DFT results

Compound & Space group & Case & Theory & Remark & Result & experiment \\
\hline
YNi$_{2}$Ga$_{2}$ & Fddd, #70 & - & DFT-HSE06 & - & density of states within about 0.2 eV of the Fermi level 0.496 states/eV per atom & - \\
B2 cobalt monosilicide & - & - & DFT-HSE06 & - & net moment 0.5 μB/atom & - \\
Hf2S2SeTe & Cm & at 1 GPa & r2SCAN+D3(BJ) & - & calculated band gap 0.0 eV & - \\
Mo$_{2}$WVSe$_{5}$Te$_{3}$ & Pm, #6 & - & rev-vdW-DF2 & doubtful: the average over energy may be far from the value at the Fermi level itself, and can even change the other way & density of states within about 0.4 eV of the Fermi level 0.463 states/eV per atom & - \\
CuIn$_{2}$Bi & R3m, #160 & at 6 GPa & DFT-r2SCAN & - & calculated band gap 0.0 eV & - \\
Sr4In2C & I41/amd & - & DFT-r2SCAN & - & density 4.375 g/cm³; mean distance to the nearest neighbour 2.861 Å; lattice constant a 5.296 Å; lattice constant c 32.05 Å; mean distance from the C site to its 6 nearest neighbours 2.655 Å & - \\
Ag2CoSnS4 & I-4 & +0.5% biaxial strain in the (001) plane & AK13 & - & net moment 0.0 μB/atom & - \\
C40 titanium disilicide & - & under uniaxial strain of +1.5% in the [1-100] direction, other dimensions fixed & DFT-HSE06 & - & calculated band gap 0.0 eV & unstrained TiSi2 (face-centred orthorhombic, Fddd): band gap = 0 eV (a metal, no gap) \\
ordered AlTe$_{0.5}$S$_{0.5}$ & P4/mmm, #123 & - & WC & - & density of states within about 0.2 eV of the Fermi level 0.344 states/eV per atom; mean Fermi velocity 8.620 10⁵ m/s & - \\
Ca$_{4}$SbBr$_{5}$ & C2/m, #12 & +1.5% axial strain in the [010] direction & PBEsol+D3(BJ) & - & hole mass (harmonic mean over directions) 0.576 m_e & - \\
AgCuTeO$_{4}$ & I-4, #82 & - & DFT-r2SCAN & doubtful: two programs disagree under PBEsol & extinction coefficient at 589 nm 0.481 & - \\
Sr$_{3}$RuFe$_{2}$O$_{9}$ & P-3m1, #164 & - & DFT-HSE06 & - & largest spin moment on one atom 3.956 μB & - \\
Zr2NiGeSi & C2/m & -2.4% biaxial strain in the (001) plane & HISS & - & density of states within about 0.2 eV of the Fermi level 0.386 states/eV per atom & - \\
Zr$_{4}$SiN$_{5}$ & R-3m, #166 & at 6 GPa & DFT-r2SCAN & - & density of states within about 0.2 eV of the Fermi level 0.327 states/eV per atom & - \\
SrCaB4C4 & P4/mcc & - & LAK & doubtful: it includes the strain energy of another functional's geometry & energy relative to the I422 order -1.459 meV/atom & - \\
Ta2W3 & R-3m & - & DFT-r2SCAN & - & volume 17 Å³/atom & - \\
Al$_{6}$AsP$_{5}$ & Cm, #8 & +2% axial strain in the [001] direction & GFN1-xTB (tight binding) & - & energy relative to the unstrained cell 2.556 meV/atom; uniaxial stress, positive in tension 1.904 GPa & - \\
Y$_{8}$Te$_{3}$ & C2/m, #12 & - & DFT-r2SCAN & - & lattice constant a 31.40 Å; lattice constant b 4.096 Å; lattice constant c 24.46 Å; density 5.495 g/cm³; mean distance to the nearest neighbour 3.157 Å; β of the conventional cell 122.8 ° & a = 31.153, b = 4.07, c = 24.375 Å (296 K, Guinier X-ray powder diffraction, on the paper's own axes) \\
β-MoSi2 & P6222 & - & TPSS & - & onset of strong absorption (10 per μm) 1.228 eV; reflectance at 589 nm 55.48 %; refractive index at 589 nm 5.112; extinction coefficient at 589 nm 2.928; refractive index at 193 nm 2.147; extinction coefficient at 193 nm 3.667 & MoSi2 (C11b, I4/mmm): refractive index = 3.684 (single crystal, at 400 nm, in the basal plane, ellipsometry) \\
SrPtZn$_{4}$ & P-6m2, #187 & - & DFT (LDA) & - & density of states within about 0.2 eV of the Fermi level 0.517 states/eV per atom & - \\
potassium hexabromoplatinate(IV) (K$_{2}$PtBr$_{6}$) & P4/mnc, #128 & biaxially strained by +1.5% in the (001) plane & HSE06@PBE & - & calculated band gap 2.3 eV & - \\
RuCoCu$_{2}$Al$_{2}$ & Fmm2, #42 & - & DFT-HSE06 & - & calculated band gap 0.0 eV & - \\
NaLiHfTeO$_{6}$ & R3, #146 & - & DFT-PBEsol & - & energy of formation -2.2 eV/atom & - \\
Ag$_{2}$GeSiTe$_{4}$ & Fmm2, #42 & -1% axial strain in the [001] direction & DFT-HSE06 & - & calculated band gap 0.6 eV & - \\